Within r2SCAN meta-GGA, ordered In0.5Al0.5F3 (#148) is found to have a shear modulus of 38 GPa and a Young's modulus of 80 GPa.

Nb6PbTaZr2 (#123) was studied in GGA-PBEsol, where its shear modulus equals 22 GPa and its Young's modulus equals 62 GPa.

Within r2SCAN meta-GGA, B2CNi2Sc (#123) is found to have a shear modulus of 104 GPa and a Young's modulus of 269 GPa.

Within r2SCAN meta-GGA, Ba7O21TiZr6 (#148) is found to have a shear modulus of 102 GPa and a Young's modulus of 253 GPa.

Within r2SCAN meta-GGA, zinc-blende GaP (F-43m) is found to have a shear modulus of 58 GPa and a Young's modulus of 142 GPa. As measured, it has a shear modulus of 55.3 GPa (isotropic average of measured elastic constants) and a Young's modulus of 140 GPa.

KBiP2S6 (P21) was studied in r2SCAN meta-GGA, where its shear modulus equals 9 GPa and its Young's modulus equals 23 GPa.

Within r2SCAN meta-GGA, Pd2Pt8As3Se5 (P1) is found to have a shear modulus of 45 GPa and a Young's modulus of 123 GPa.

Within r2SCAN meta-GGA, NiAs-type IrSn (P63/mmc) is found to have a shear modulus of 63 GPa and a Young's modulus of 168 GPa.

Co3Fe8Ni (#123) was studied in r2SCAN meta-GGA, where its shear modulus equals 109 GPa and its Young's modulus equals 276 GPa.

CaCoN2Sr (#12) was studied in r2SCAN meta-GGA, where its shear modulus equals 26 GPa and its Young's modulus equals 67 GPa.

Within r2SCAN meta-GGA, Sc3Hf6Ir6PdPt2Bi3Sb6 (P3m1) is found to have a shear modulus of 65 GPa and a Young's modulus of 170 GPa.

Within r2SCAN+rVV10, AsO6Sb3 (#166) is found to have a shear modulus of 16 GPa and a Young's modulus of 39 GPa.

Ga2P4Sr3 (#15) was studied in r2SCAN meta-GGA, where its shear modulus equals 32 GPa and its Young's modulus equals 79 GPa.

Cs3K7Sn4Te17Zn4 (#160) was studied in r2SCAN+rVV10, where its shear modulus equals 8 GPa and its Young's modulus equals 22 GPa.

Within r2SCAN meta-GGA, B2Mg2Rh3 (#65) is found to have a shear modulus of 49 GPa and a Young's modulus of 131 GPa.

HfSnTaW (#63) was studied in GGA-PBEsol, where its shear modulus equals 53 GPa and its Young's modulus equals 144 GPa.